Simulation summary

[PBE+D3(BJ)] ordered SnS1.25Se0.75 (space group P1), Cl on the S site (site 5 of 5), 1/10 substitution: theoretical widest gap near the Fermi level = 0.622 eV, theoretical gap between filled and empty levels = 0.000 eV; vs measured: undoped SnS1.25Se0.75 (alloy, P-3m1): optical gap 1.71 eV (300 K, piezoreflectance)
[PBEsol] IrCo3Ni2 (space group P-3m1): lattice constant a = 2.542 Å, lattice constant c = 12.12 Å, density = 11.91 g/cm³, mean distance to the nearest neighbour = 2.464 Å, shortest distance between two atoms = 2.443 Å
[PBEsol] ordered Ge1.5Si1.5N4 (space group Pm), neutral missing Si atom (site 1 of 3), 28-atom supercell: mean outward shift of the defect site's first shell of neighbours = 0.095 Å, largest shift of a host atom = 0.215 Å
[rigid-ion Morse (force field)] alpha-quartz GeO2 (space group P3_221): highest zone-centre vibration of the computed cell = 1041 cm⁻¹
[PBE] AlN, (0001)-oriented film, thickness ≈ 15 Å, In substituted for the outermost Al: mean distance to the nearest neighbour = 1.934 Å, height between the outermost atoms = 13.93 Å, distance from a replaced site to the nearest atom of the rest of the film = 1.982 Å
[PBE] In2AlNSb2 (space group P3m1), neutral missing In atom (3-fold site), supercell size: 24 atoms, reference: pure elements (remark: doubtful: it includes the strain energy of another functional's geometry): defect formation energy = 1.10 eV
[PBEsol] BeHgZn2Se2Te2 (space group Pmm2): volume = 24.9 Å³/atom
[PBE] TiPdSi2 (space group Pmn2_1): lowest optical phonon at the zone centre (negative if imaginary) = 81.63 cm⁻¹
[HSE06@PBE] GaS (space group P-6m2): theoretical band gap = 2.36 eV; vs measured: GaS (P63/mmc): band gap 2.5 eV
[PET-OMAD-S+D3(BJ) (machine-learned potential)] CdZn4S4Te (space group R3m): volume = 21.3 Å³/atom
[PET-OMAD-S+D3(BJ) (machine-learned potential)] ordered In0.5Ga0.5Se (space group R3m): lowest optical phonon at the zone centre (negative if imaginary) = 40.61 cm⁻¹
[HSE03] TiO2 (space group P6222): theoretical band gap = 4.75 eV; vs measured: TiO2 (phase not stated): band gap 3.0 eV (bulk)
[SevenNet-l3i5 (machine-learned potential)] epsilon-Ti2N (space group P4_2/mnm), (100) slab, 7.4 Å thick film: surface energy = 1.92 J/m2
[optB86b-vdW] NaHF2 (space group R-3m), Li on the Na site, 1/8 substitution: theoretical widest gap near the Fermi level = 7.001 eV, theoretical gap between filled and empty levels = 7.001 eV
[PBE] ordered Ta0.5Nb0.5C (space group R-3m), (010) slab, 7.9 Å thick film: theoretical band gap = 0.00 eV
[PBEsol0] Sc6TaNbO14 (space group C2): theoretical band gap = 5.34 eV
[SevenNet-l3i5 (machine-learned potential)] rock-salt LiF, (110) slab, 10.1 Å thick film: surface energy = 0.75 J/m2; vs measured: LiF (Fm-3m): surface energy 0.34 J/m² (experimental)
[SCAN] Ga2AlInO6 (space group R3) (remark: doubtful: it includes the strain energy of another functional's geometry): energy of mixing from GaAlO3 and GaInO3 in the R32 structure = 5.055 meV/atom
[r²SCAN+rVV10] AlBNSb (space group P3m1), (11-20) slab, 3.4 Å thick film: ionization energy = 5.06 eV
[LDA] SnHfGe2 (space group R3m), (11-20) surface, 6.5 Å film (remark: doubtful: the cells may differ in a second way, such as a distortion that only some of them made, so their differences needn't come from the stated change): density of states within about 0.2 eV of the Fermi level = 0.570 states/eV per atom
[BLYP] La3AlC (space group Pm-3m), Sb substituting for Al, 1 in 8: density of states within about 0.4 eV of the Fermi level = 0.707 states/eV per atom
[PET-OMAD-S (machine-learned potential)] Ga2Al3AsSb4 (space group Imm2): elastic Debye temperature = 271.0 K
[PBE0@PBE] ordered Mg0.5Zn0.5F2 (space group P-42_1m), Sb on the Zn site, 1/4 substitution: theoretical widest gap near the Fermi level = 3.669 eV, theoretical gap between filled and empty levels = 2.221 eV, net spin moment of the cell = 1 μB, largest spin moment on one atom = 0.326 μB
[PBE] MoN (space group P6_3/mmc), Sn on the Mo site (site 2 of 2), Sn doping level: 6.25%: density of states within about 0.4 eV of the Fermi level = 0.433 states/eV per atom
[LDA] MgSnN2 (space group P-6m2), neutral missing Sn atom, 32-atom supercell (remark: doubtful): density of states within about 0.4 eV of the Fermi level = 0.551 states/eV per atom
[PBE] Li4SiO4 (space group P-1), neutral missing O atom (site 2 of 4), supercell size: 54 atoms, reference: pure elements: defect formation energy = 5.97 eV
[PET-OMAD-S (machine-learned potential)] GaAlAsSb (space group R3m), (11-20) slab, 6.4 Å thick film: surface energy = 0.58 J/m2
[PET-OMat-S (machine-learned potential)] ScZrGa2 (space group Pmmm): volume = 18.9 Å³/atom
[PBEsol] wolframite-type MnMoO4, vanadium on the Mo site, 1/4 substitution: substitution energy = -1.11 eV
[LDA] HfSnO4 (space group P2_1/m): energy of formation = -2.89 eV/atom
[r²SCAN] scheelite-type YAsO4, (001) slab, 11.1 Å thick film: mean distance to the nearest neighbour = 1.804 Å, distance between the film's outermost nuclei = 10.21 Å, shortest distance between two atoms = 1.693 Å
[PBEsol] Ga2Al2SiO8 (space group C2/m): lattice constant a = 12.00 Å, lattice constant b = 2.894 Å, lattice constant c = 9.187 Å